Calculated properties

| compound | symmetry | system | theory | remark | result | experiment |
|---|---|---|---|---|---|---|
| orthorhombic zinc gallate (ZnGa₂O₄) | Imma, orthorhombic | - | DFT (r2SCAN) | - | phonon frequency ω of the mode with the highest Raman intensity 722 1/cm; area percentage of the strongest Raman peak 35; scattering efficiency of the strongest Raman-active phonon 31 ×10⁻⁹ per cm per sr; summed Raman efficiency ΣS_i (all peaks) 89 ×10⁻⁹ per cm per sr; average electronic contribution to the dielectric constant 4.01 | ZnGa2O4 (Fd-3m): electronic permittivity 3.78 (single crystal, infrared ellipsometry) |
| tetragonal tantalum arsenide (TaAs) | I4₁md, tetragonal | at 300 K | DFT (r2SCAN) | - | wavenumber below which vibrational modes carry 50% of the heat current 72 1/cm; wavenumber below which vibrational modes carry 90% of the heat current 133 1/cm | - |
| Nd2AlO3N | I4mm | at 600 K | DFT (r2SCAN) | - | frequency ω at which the normalized cumulative κ_L of 100 nm grains reaches 50% 119 1/cm; frequency ω at which the normalized cumulative κ_L of 100 nm grains reaches 90% 495 1/cm | - |
| LaGdO3 | Pnma | - | DFT (r2SCAN) | - | percent change in lattice parameter a per 1% change in volume 0.23; percent change in lattice parameter b per 1% change in volume 0.51; relative change in cell parameter c (%) for a relative volume change of 1% 0.26 | - |
| CsMnCl3·2H2O | Pcca | - | r²SCAN+U and HSE06 | - | maximum polar-mode LO frequency ω_LO 3558 1/cm | - |
| monoclinic calcium thiocyanate (Ca(SCN)₂) | C2/c, monoclinic | - | DFT (r2SCAN) | - | maximum polar-mode LO frequency ω_LO 2126 1/cm | - |
| tetragonal zinc tin phosphide (ZnSnP₂) | P4̄m2, tetragonal | at 300 K | DFT (r2SCAN) | - | frequency ω at which the normalized cumulative κ_L of 100 nm grains reaches 50% 79 1/cm; frequency ω at which the normalized cumulative κ_L of 100 nm grains reaches 90% 123 1/cm | - |
| forsterite (Mg2SiO4) | Pnma | at 600 K | DFT (r2SCAN) | - | cubic-to-harmonic force ratio in percent at classical thermal displacements 19; 100 × τ_4ph⁻¹/τ_total⁻¹ for heat-carrying modes 8; percentage contribution of tunneling to thermal conductivity 15 | - |
| orthorhombic ZnAlON | Pmc2₁, orthorhombic | - | DFT (r2SCAN) | signs depend on the cell's orientation | piezoelectric tensor component e15 -0.13 C m⁻²; piezoelectric tensor component e24 -0.52 C m⁻²; piezoelectric tensor component e31 -0.31 C m⁻²; piezoelectric tensor component e32 -0.25 C m⁻²; piezoelectric tensor component e33 1.43 C m⁻² | - |
| triclinic Li₃Ga(BO₃)₂ | P1̄, triclinic | at 300 K | DFT (r2SCAN) | - | Λ_median of heat-carrying phonons 42 nm; median speed of heat-carrying phonons 3.3 km/s; κ-weighted median phonon relaxation time 8.6 ps | - |
| tetragonal beryllium diphosphide (BeP₂) | P4₁2₁2, tetragonal | electron transport | HSE06 + SOC | - | S (600 K, doping 1e+18 cm⁻³) -618 uV/K; S (600 K, doping 1e+19 cm⁻³) -420 uV/K; S (600 K, doping 1e+20 cm⁻³) -224 uV/K; S (600 K, doping 1e+21 cm⁻³) -70 uV/K | - |
| YScO2Te | P21/m | at 600 K | DFT (r2SCAN) | - | wavenumber below which vibrational modes carry 50% of the heat current 59 1/cm; wavenumber below which vibrational modes carry 90% of the heat current 298 1/cm | - |
| tetragonal Nb₂FeNiSn₂ | I4̄2d, tetragonal | - | DFT (r2SCAN) | - | mean vibrational wavenumber of the Nb sublattice 184 1/cm; mean vibrational wavenumber of the Fe sublattice 249 1/cm; mean vibrational wavenumber of the Ni sublattice 223 1/cm; mean vibrational wavenumber of the Sn sublattice 159 1/cm | - |
| orthorhombic CeYbS₃ | Cmcm, orthorhombic | - | DFT (r2SCAN) | - | volume per atom 23.3 A^3/atom | CeYbS3 (Pnma): volume 22.73 Å³/atom (193 K, diffraction) |
| trigonal EuMg₂Sb₂ | P3̄m1, trigonal | - | r²SCAN+rVV10 | - | u_rms of Eu along c at 298 K 0.101 Å; Eu RMS displacement ⊥ c at 298 K 0.104 Å; u_rms of Mg along c at 298 K 0.111 Å; Mg RMS displacement ⊥ c at 298 K 0.108 Å; u_rms of Sb along c at 298 K 0.096 Å; Sb RMS displacement ⊥ c at 298 K 0.095 Å | - |
| orthorhombic La₃SiN₄F | Pnma, orthorhombic | at 600 K | DFT (r2SCAN) | - | frequency ω at which the normalized cumulative κ_L of 100 nm grains reaches 50% 61 1/cm; frequency ω at which the normalized cumulative κ_L of 100 nm grains reaches 90% 417 1/cm | - |